Simulation summary

tetragonal gadolinium vanadate (I41/a), Cl_{O} defect, 1 in 16; HSE (remark: doubtful); theoretical largest energy gap near the Fermi level 2.707 eV
trigonal In2Ga5AlP8 (P3m1), Va_{Ga}⁰ defect (site 4 of 5), 48-atom cell; HSE (remark: doubtful: the moment doesn't fit the electron count, so bands are partly filled on this k-mesh); theoretical largest energy gap near the Fermi level 0.774 eV; theoretical HOMO-LUMO gap 0.000 eV; total spin magnetic moment of the cell 2 Bohr magnetons; largest atomic spin magnetic moment 0.331 Bohr magnetons
monoclinic Be5Zn5S8Te2 (Cm); DD-r2SCANH; theoretical largest energy gap near the Fermi level 2.332 eV; theoretical HOMO-LUMO gap 2.332 eV
monoclinic In3GaAl4N8 (Cm), Al_{In}⁰ defect (site 3 of 3), 32-atom cell; r2SCAN+rVV10; theoretical largest energy gap near the Fermi level 1.933 eV; theoretical HOMO-LUMO gap 1.933 eV
cubic Ba2ZrTiO6 (Fm-3m), In_{Ti} defect, 1 in 4; DD-r2SCANH (remark: doubtful); theoretical largest energy gap near the Fermi level 3.716 eV; total spin magnetic moment of the cell 1 Bohr magnetons; vs observed: undoped Ba2ZrTiO6 (alloy, Pm-3m): band gap = 3.3 eV (diffuse reflectance)
tetragonal CsO4Br (I41/amd), Va_{Br}⁰ defect, 24-atom cell; HSE; theoretical largest energy gap near the Fermi level 1.967 eV; theoretical HOMO-LUMO gap 1.624 eV
orthorhombic Cd3STe2 (Imm2); HSE; theoretical largest energy gap near the Fermi level 1.373 eV; theoretical HOMO-LUMO gap 1.373 eV
Ta2O5 (Cmmm), Ru substituting for Ta, 1 in 8; HSE; theoretical largest energy gap near the Fermi level 2.062 eV; theoretical HOMO-LUMO gap 2.062 eV; total spin magnetic moment of the cell 3 Bohr magnetons; vs observed: undoped Ta2O5 (phase not stated): band gap = 4.2 eV (300 K)
monoclinic GaAl2P2As (Cm), Va_{As}⁰ defect, 36-atom cell; GGA-PBEsol; theoretical largest energy gap near the Fermi level 0.671 eV; theoretical HOMO-LUMO gap 0.000 eV
monoclinic Ag4CdGe2S7 (Cc), Te_{S} defect (site 6 of 7), 1 in 14; HSE; theoretical largest energy gap near the Fermi level 1.766 eV; theoretical HOMO-LUMO gap 1.766 eV
orthorhombic Na2NiO2 (Cmc21), Ga_{Ni} defect, 1 in 6; r2SCANh; theoretical largest energy gap near the Fermi level 1.165 eV; theoretical HOMO-LUMO gap 0.433 eV; total spin magnetic moment of the cell 1 Bohr magnetons; largest atomic spin magnetic moment 0.536 Bohr magnetons
Hf3TiS7Se (Cm), neutral S vacancy (site 6 of 7), 36-atom cell; r2SCAN+rVV10; theoretical largest energy gap near the Fermi level 0.791 eV; theoretical HOMO-LUMO gap 0.059 eV